Calculated properties

the titanium iron carbide Ti3FeC [Cmcm] was studied in r2SCAN with spin–orbit coupling, where its local orbital moment on Fe for spin quantisation along the c axis equals 0.042 μ_B and its orbital contribution to the Fe magnetic moment with spins oriented along [1 −0.05 0] equals 0.044 μ_B.
Within HSE06 with spin–orbit coupling, hole carriers in BaSrCaWO6 [P-1] (remark: The holes are so heavy that they may hop rather than move in bands, which the calculation assumes) is found to have a largest ratio of power factor to scattering time at 300 K of 18 ×10¹⁰ W/(m K² s), a largest ratio of power factor to scattering time at 600 K of 20 ×10¹⁰ W/(m K² s) and a largest ratio of power factor to scattering time at 900 K of 22 ×10¹⁰ W/(m K² s).
Within r2SCAN+rVV10, the 197Au Mössbauer spectrum of Cs4AuIBr2 [P2/m] is found to have an Au Mössbauer ΔEQ of 0.12 mm/s, an EFG tensor eigenvalue Vzz for Au of 1.00 ×10²¹ V/m² and a (Vxx − Vyy)/Vzz at the Au site of 0.80.
PdPt3Zn [P21/m] was studied in r2SCAN meta-GGA, where its (Vxx − Vyy)/Vzz at the Pd site equals 0.24.
Nb3SeI3Br4 [P3m1] was studied in r2SCAN+rVV10, where its rms vibrational amplitude of niobium along a single axis at T = 298 K equals 0.089 Å, its rms vibrational amplitude of selenium along a single axis at T = 298 K equals 0.095 Å, its rms vibrational amplitude of iodine along a single axis at T = 298 K equals 0.106 Å and its rms vibrational amplitude of bromine along a single axis at T = 298 K equals 0.111 Å.
the Fe-Pt-Cu compound FePt4Cu3 [P4/mmm] was studied in r2SCAN with spin–orbit coupling, where its local orbital moment on Fe for spin quantisation along the c axis equals 0.078 μ_B, its local orbital moment on Pt for spin quantisation along the c axis equals 0.036 μ_B, its orbital moment of Fe for a-axis magnetisation equals 0.062 μ_B and its orbital moment of Pt for a-axis magnetisation equals 0.048 μ_B.
The 197Au Mössbauer spectrum of V-Pt-Au compound V2Pt9Au [P4/mmm] was studied in r2SCAN meta-GGA, where its Au Mössbauer ΔEQ equals 0.66 mm/s, its EFG tensor eigenvalue Vzz for Au equals 6.19 ×10²¹ V/m² and its (Vxx − Vyy)/Vzz at the Au site equals 0.00.
the La-Sn-Bi compound La8Sn3Bi3 [C2] was studied in r2SCAN meta-GGA, where its Curie temperature equals 114 K, its magnetic transition temperature (MFA) equals 139 K, its Weiss temperature equals 139 K and its magnon bandwidth equals 322 meV.
Within r2SCAN with spin–orbit coupling, the Ta-Mn-Ru-Pt compound TaMnRuPt [Pmmm] is found to have a Ta orbital moment for magnetization along the b axis of -0.045 μ_B, a Mn orbital moment for magnetization along the b axis of 0.017 μ_B, a Ru orbital moment for magnetization along the b axis of 0.005 μ_B, a local orbital moment on Ta for spin quantisation along the c axis of -0.057 μ_B and a local orbital moment on Mn for spin quantisation along the c axis of -0.005 μ_B.
Within r2SCAN meta-GGA, the 197Au Mössbauer spectrum of Mn-Au-Al compound Mn2Au3Al3 [P63/mcm] is found to have an Au Mössbauer ΔEQ of 2.40 mm/s, an EFG tensor eigenvalue Vzz for Au of 21.6 ×10²¹ V/m² and a (Vxx − Vyy)/Vzz at the Au site of 0.55.
Within r2SCAN+rVV10, the strontium mercury technetium oxide SrHgTc2O8 [P-3m1] is found to have an absolute value of eQV_zz/h at the mercury nucleus of 5.08 MHz, a highest NQR transition frequency for Hg of 2.54 MHz, an EFG tensor eigenvalue Vzz for Tc of -0.33 ×10²¹ V/m², a (Vxx − Vyy)/Vzz at the Tc site of 0.00, an absolute value of eQV_zz/h at the technetium nucleus of 1.04 MHz and a highest NQR transition frequency for Tc of 0.173 MHz.
A magnesium atom occupying a scandium lattice site in yttrium scandium oxide YSc3O6 [P21/m] (lattice site 2e (0.45, 0.25, 0.33), growth environment where the defect forms most readily) was studied in r2SCAN with HSE06 band edges, where its defect formation enthalpy with the Fermi energy at midgap equals 0.00 eV.
Within GW (G₀W₀@r2SCAN), Rh2S3 [Pbcn] is found to have a calculated Eg^dir of 0.77 eV, a calculated band-gap energy (incl. SOC) of 0.76 eV and a calculated Eg^dir (with SOC) of 0.76 eV. Experiment gives Rh2S3 (Pbcn) a band gap of 0.8 eV (orthorhombic, thermal gap) and a band gap of 0.8 eV (300 K, thermal activation).
La4RuAu [C2/c] was studied in r2SCAN meta-GGA, where its EFG tensor eigenvalue Vzz for Ru equals 11.3 ×10²¹ V/m², its (Vxx − Vyy)/Vzz at the Ru site equals 0.50, its absolute value of eQV_zz/h at the ruthenium nucleus equals 125 MHz, its highest NQR transition frequency for Ru equals 36.0 MHz, its EFG tensor eigenvalue Vzz for Au equals 19.5 ×10²¹ V/m² and its (Vxx − Vyy)/Vzz at the Au site equals 0.58.
Within r2SCAN meta-GGA, the Pt-Ni-Al compound Pt2NiAl [I4/mmm] is found to have a Pt 5d partial density of states at the Fermi level per eV per Pt atom of 0.38, a Ni 3d partial density of states at the Fermi level per eV per Ni atom of 1.18 and an Al 3p partial density of states at the Fermi level per eV per Al atom of 0.18.
Within r2SCAN meta-GGA, the La-Ir-Pt compound La6Ir2Pt [P-31m] is found to have an EFG tensor eigenvalue Vzz for Ir of -2.82 ×10²¹ V/m² and a (Vxx − Vyy)/Vzz at the Ir site of 0.00.
the Sc-Fe-In compound Sc4Fe2In5 [P2/m] was studied in r2SCAN with spin–orbit coupling, where its MCA constant equals 0.12 MJ/m³ and its magnetocrystalline anisotropy (MCA) equals 0.089 meV per magnetic atom.
ScFeGa [C2/m] was studied in r2SCAN meta-GGA, where its Curie temperature equals 409 K, its magnetic transition temperature (MFA) equals 757 K, its Weiss temperature equals 757 K, its magnon bandwidth equals 397 meV, its spin-wave stiffness coefficient equals 301 meV Å² and its exchange stiffness constant equals 4.4 pJ/m.
Interstitial Ti in SrTiO3 [Imma] was studied in r2SCAN with HSE06 band edges (remark: further charges may be stable; By its imaginary polar vibration the perfect crystal would distort at 0 K, and these numbers are for the undistorted form), where its (+4/+3) charge transition level below the CBM equals 0.66 eV.
P21212 Pd7Se4(010) on P41212 TeO2(100) was studied in r2SCAN+rVV10 (remark: this method failed a lab check: work of separation), where its work of separation (WoS) equals 0.34 J m-2.
Within r2SCAN with spin–orbit coupling, the Cr-Ni-Ir compound CrNiIr2 [P4/mmm] is found to have a MCA constant of -0.15 MJ/m³ and a magnetocrystalline anisotropy (MCA) of -0.050 meV per magnetic atom.
The 193Ir Mössbauer spectrum of Y2IrGe6 [Cmce] was studied in r2SCAN meta-GGA, where its Ir Mössbauer ΔEQ equals -1.87 mm/s, its EFG tensor eigenvalue Vzz for Ir equals -11.7 ×10²¹ V/m² and its (Vxx − Vyy)/Vzz at the Ir site equals 0.46.
the strontium iridium boride SrIr2B2 [Fddd] was studied in r2SCAN meta-GGA, where its EFG tensor eigenvalue Vzz for Ir equals 33.4 ×10²¹ V/m² and its (Vxx − Vyy)/Vzz at the Ir site equals 0.18.
Within r2SCAN meta-GGA, the gadolinium gold oxide Gd4Au2O9 [Pbcn] is found to have an EFG tensor eigenvalue Vzz for Au of 9.57 ×10²¹ V/m², a (Vxx − Vyy)/Vzz at the Au site of 0.34, an absolute value of eQV_zz/h at the gold nucleus of 127 MHz and a highest NQR transition frequency for Au of 64.5 MHz.